Calculated properties

Ta3SbSe10 (Pm, monoclinic); GGA-PBE; formation energy from the elements -0.36 eV per atom
ordered In0.5Al0.5P (R3m, rhombohedral), -1% biaxial strain in the (0001) plane; HSE03; calculated direct gap Eg,dir 1.826 eV; vs experiment: In0.5Al0.5P (zincblende random alloy, F-43m): smallest direct gap = 2.6 eV (film, low-temperature optical absorption)
NaMnNO4 (Pnma, orthorhombic); PBE+U; lattice parameter a 8.694 Å; unit-cell parameter b 6.900 Å; cell length c 4.942 Å
ordered Zr0.25Ti0.75Si0.75Ge0.25 (Pm, monoclinic), +1.2% biaxial strain in the (001) plane; GGA-PBEsol; atomic volume 15.7 Å3/atom
Ni-Pb compound NiPb2 (Pnnm, orthorhombic), on the lattice of NiSb2; GGA-PBE; D(E) averaged from about 0.2 eV below to about 0.2 eV above EF 0.540 states/eV per atom; direction-averaged ωp 6.002 eV; direction-averaged ρλ 10.15 10⁻¹⁶ Ω m²
W2MoS4Se2 (P3m1), +2% uniaxial strain along [0001], other dimensions held; PBE+D3(BJ); ⟨dNN⟩ 2.437 Å; shortest Se–neighbor distance in the first coordination shell 2.529 Å; largest Se–ligand distance in the first coordination shell 2.531 Å
PbSrTi2O6 (lead strontium titanium oxide) (P4mm, tetragonal); GGA-PBEsol; atomic volume 12.0 Å3/atom
demicheleite-(Cl) (BiSCl) (Pnma), +1% biaxial strain in the (001) plane; DFT-LDA; electron effective mass m* 0.38 mₑ
zinc blende SnC (F-43m, cubic); DFT-LDA; atomic volume 15.6 Å3/atom
Ca-Eu-Hg compound CaEuHg (Pnma, orthorhombic); PBE+U; formation energy from the elements -0.40 eV per atom
ordered Sn1.5Ge1.5N4 (Imm2, orthorhombic); GGA-PBEsol; harmonic mean of the directional hole effective masses 0.752 mₑ
TiMo2WTe8 (Pmm2), +3% biaxial strain in the (010) plane; r2SCAN+rVV10; D(E) averaged from about 0.4 eV below to about 0.4 eV above EF 0.333 states/eV per atom
NbHf2MoC4 (niobium hafnium molybdenum carbide) (Cmm2, orthorhombic), on the lattice of NbW2MoC4; GGA-PBE; ⟨dNN⟩ 2.164 Å; average nearest-neighbor distance at the 6-coordinate Hf site 2.272 Å
ordered W0.75Mo0.25S1.75Se0.25 (P3m1, trigonal); optB88-vdW; calculated direct gap Eg,dir 1.440 eV
LaC2 (lanthanum carbide) (I4/mmm, tetragonal), on the lattice of YC2; MACE-MPA-0 (machine-learned potential); lowest q = 0 optical phonon frequency ν_opt (minus sign if imaginary) 299.9 cm⁻¹
MoRe3S4Te4 (R3m, rhombohedral); LDA+SOC; D(E) averaged from about 0.4 eV below to about 0.4 eV above EF 0.254 states/eV per atom
Ti-Ni-Al compound Ti2NiAl5 (P2, monoclinic), at 4 GPa; DFT-LDA; atomic volume 14.2 Å3/atom
YLuO3 (yttrium lutetium oxide) (Pm-3m, cubic); GGA-PBE; calculated energy band gap 0.89 eV
L12 TiNi3 (Pm-3m, cubic); GGA-PBEsol; Fermi velocity averaged over the Fermi surface 2.487 10⁵ m/s; shear modulus (VRH average) 106.8 GPa; modulus of elasticity (Hill average) 274.7 GPa; elastic stiffness coefficient c11 318.2 GPa; elastic stiffness coefficient c12 161.2 GPa; elastic stiffness coefficient c44 131.3 GPa
MgPbGe2N4 (Cm), at 2.5 GPa; PBE+D3; atomic volume 14.0 Å3/atom
Ni2OTe (P21/m); GGA-PBE; net spin moment 0.08 μB/atom
Cs2PbSnICl5 (Pmmm, orthorhombic); GGA-PBE; formation energy from the elements -1.42 eV per atom
β-Cu2HgI4 (I-42m, tetragonal); GGA-PBEsol; atomic volume 31.5 Å3/atom; vs experiment: volume = 32.45 Å³/atom (diffraction)
ZrPd3Si3Ge (Pm, monoclinic); GGA-PBEsol; average first-shell bond length around the Pd site 2.650 Å
Li2TaSbO6 (R3, rhombohedral); PBE0@PBE; calculated direct gap Eg,dir 6.090 eV
ordered MoS0.5SeTe0.5 (P3m1, trigonal), -2.25% uniaxial strain along [0001]; PBE+D3(BJ); atomic volume 19.6 Å3/atom
ordered Zr0.5Ti0.5O2 (Pmn21, orthorhombic), +3% uniaxial strain along [100]; PET-MAD-S 1.6 (machine-learned potential); atomic volume 19.1 Å3/atom
Sb2SSeTe, free-standing 2D crystal, +1.5% biaxial strain in its plane; HSE06@PBE (remark: doubtful); electron affinity χ 4.19 eV
AgCrSeTe (R3m, rhombohedral); HSE; net spin moment 0.75 μB/atom
NiAs-type BaO (P63/mmc); GGA-PBEsol; lattice parameter a 3.746 Å; cell length c 6.538 Å; volumetric mass density 6.410 g cm⁻³; ⟨dNN⟩ 2.711 Å; shortest Ba–neighbor distance in the first coordination shell 2.711 Å; largest Ba–ligand distance in the first coordination shell 2.711 Å; vs experiment: BaO (cubic, Fm-3m): density = 5.992 g/cm³ (single crystal, 298 K)
WGeSiO6 (P2, monoclinic), +1.6% biaxial strain in the (010) plane, other dimensions held; rev-vdW-DF2; calculated energy band gap 2.86 eV
ZrW2 (Fd-3m), +1.2% uniaxial strain along [111]; EAM (force field); E_strained − E_unstrained 2.157 meV atom⁻¹; uniaxial stress σ (positive in tension) 3.103 GPa